Q: What does rVV10 give for BiSSb3SeTe4 (Cm)?
A: The cell volume per atom is 31.9 Å³ per atom.

Q: What does HSE06 hybrid DFT give for the hafnium tantalum nitride HfTa5N6 (P-6m2)?
A: The cell volume per atom is 10.6 Å³ per atom.

Q: What does r2SCAN meta-GGA give for HfV2Pd2 (Cmcm)?
A: The cell volume per atom is 15.5 Å³ per atom.

Task: estimate the DFT (PBEsol) result for wurtzite boron phosphide (P6_3mc).
Answer: cell volume per atom 11.5 Å³ per atom
Experiment gives BP (F-43m) a volume of 11.77 Å³/atom (diffraction).

Q: What does PET-OMAD-S (machine-learned potential) give for CsHS (P21/m) (-1% biaxial strain in the (010) plane)?
A: The cell volume per atom is 29.1 Å³ per atom.

Q: What does r2SCAN meta-GGA give for sodium hydrogen sulfide (NaHS) (R3m)?
A: The cell volume per atom is 16.8 Å³ per atom.

Task: estimate the rigid-ion Morse (force field) result for thortveitite-type scandium pyrogermanate.
Answer: cell volume per atom 12.6 Å³ per atom

Q: What does PET-OMat-S (machine-learned potential) give for La4AuAl intermetallic (P4/mmm) (remark: doubtful: it relaxed to a cell whose proportions differ from the given one's by over 8%)?
A: The cell volume per atom is 30.6 Å³ per atom.